Calculated properties

formula, space group, case, theory, remark, bulk modulus B [GPa], experiment
NiCeSi, "P63/mmc, #194", -, SevenNet-0 (machine-learned potential), -, 104, -
LiCoLa2C, "P4/mmm, #123", -, r²SCAN, -, 76, -
C40 NbSi2, P6222, -, GGA-PBEsol, -, 188, "bulk modulus = 191.5 GPa (single crystal, resonant ultrasound spectroscopy)"
WNbCr2N4, "P3m1, #156", -, PET-OMat-S (machine-learned potential), -, 226, -
AlHgY2, "P4/mmm, #123", -, GGA-PBEsol, -, 71, -
RhMgSi2, "P21/m, #11", -, PET-OMat-S (machine-learned potential), -, 110, -
Li2CaGe, Fm-3m, -, r²SCAN, -, 41, -
Bi2FeRhO8, "Cmmm, #65", -, SevenNet-l3i5 (machine-learned potential), -, 145, -
InPd4Au, "Cmmm, #65", -, HSEsol, -, 175, -
Sr2In6Ga, P-3m1, -, GGA-PBEsol, -, 42, -
Fe7Ti2, "Fmmm, #69", -, MACE-MPA-0 (machine-learned potential), -, 151, -
PdWZr6, "I4/mmm, #139", -, r²SCAN, -, 113, -
Zn2Mg4Se5Te, "P3m1, #156", -, PET-MAD-S 1.6 (machine-learned potential), -, 48, -
La4Ga3FeO12, P-1, -, GGA-PBEsol, -, 172, -
Ni8PtCo2, "C2/m, #12", -, EAM (force field), -, 189, -
CdCu2SiSe4, "I-42m, #121", -, SevenNet-0 (machine-learned potential), -, 58, -
AlNi2Pd2, "I4/mmm, #139", -, PET-OMat-S (machine-learned potential), -, 167, -
AlCr2TiC2, "P63/mmc, #194", -, HSE, doubtful, 162, -
ordered Sn0.2Si0.8, "I41/amd, #141", on the lattice of GeSi4, HSE, -, 122, -
SnCdTe2, "P4/mmm, #123", on the lattice of PbSnTe2, LDA, -, 31, -
AuFe4Hf5, "P4/mmm, #123", -, MACE-MPA-0 (machine-learned potential), -, 139, -
AlIn4N4As, "R3m, #160", -, MACE-MPA-0 (machine-learned potential), -, 96, -
ordered PtSi0.5Sn0.5, "Fdd2, #43", on the lattice of Pt2GeSn, MACE-MPA-0 (machine-learned potential), -, 96, -
Pb3GeSe4, I4/mmm, -, GGA-PBEsol, -, 56, -